We ran SevenNet-l3i5+D3(BJ) (machine-learned potential) on C<sub>12</sub>H<sub>12</sub>N<sub>2</sub>Te<sub>2</sub> (space group P-1) (pressurized to 3 GPa) and found that its average volume per atom is 9.3 Å^3/atom. When Co1 Ru1 Si3 V1 (space group Pmm2) is calculated with OFR2, the mean density of states in a window of roughly ±0.2 eV centred on E<sub>F</sub> is 0.522 states/eV per atom. When P2 Si1 Zn1 (space group Pna2<sub>1</sub>) ([100] axis strained uniaxially by +1.5%) is calculated with r²SCAN, the median energy of optical excitations is 4.814 eV, the E<sub>strained</sub> − E<sub>unstrained</sub> is 1.977 meV/atom and the uniaxial stress (+ tensile, − compressive) is 2.329 GPa. We ran vdW-DF-cx on Ga1 Mn2 Ta1 (space group P4/mmm) (biaxially strained by +3.6% in the (001) plane) and found that its magnetic moment per atom is 0.48 μB per atom. When B2 Ga1 O6 Sc1 (space group R-3) is calculated with r²SCAN, the bulk modulus is 194 GPa. When Lu1 Ru1 Zn4 (space group F-43m) is calculated with rVV10, the bulk modulus is 115 GPa. When Ba2 O6 Sn1 Ti1 (space group P4/mmm) (initial symmetry P4/mmm) is calculated with WC, the average volume per atom is 13.5 Å^3/atom. We ran SCAN+rVV10 on Bi1 Ca3 Na3 Sb2 (space group P-62m) and found that its ΔE<sub>f</sub> is -0.84 eV atom⁻¹. We ran HSE06+BSE on Al2 Ba1 Hf1 O6 (space group R-3) and found that its 589 nm reflectivity is 9.347 % and its RI at 589 nm is 1.881. We ran PBEsol+D3(BJ) on montroydite (HgO) (space group Pnma) (+1.5% uniaxial strain along [100]) (remark: doubtful: it relaxed to a cell whose proportions differ from the given one's by over 8%) and found that its calculated minimum direct band gap is 0.622 eV. When Ga1 Li1 S2 (space group I-42d) is calculated with GGA-PBEsol (remark: doubtful), the average volume per atom is 19.7 Å^3/atom. Measurements on Ga1 Li1 S2 (Pna21) find a volume of 20.01 Å³/atom (diffraction). When Ir1 Mn1 (space group P4/mmm) (biaxially strained by +1.5% in the (001) plane) is calculated with r²SCAN, the average volume per atom is 13.9 Å^3/atom. Experimentally, unstrained Ir1 Mn1 (P4/mmm) has a volume of 13.53 Å³/atom (diffraction). We ran MACE-MPA-0 (machine-learned potential) on Mg4CuSe5 (space group Immm) and found that its lowest zone-center optical phonon frequency (negative if imaginary) is 37.75 1/cm. We ran HSE on Mg2 N1 Y6 (space group Fm-3m) (biaxially strained by -1.6% in the (001) plane) and found that its calculated band gap is 0.00 eV. When As3 Ga3 In2 Sb2 (space group R3m) is calculated with r²SCAN, the average volume per atom is 27.6 Å^3/atom. When Mn1 Te2 (space group Cmce) (biaxially strained by +0.8% in the (001) plane) is calculated with r2SCAN+rVV10, the calculated band gap is 0.00 eV.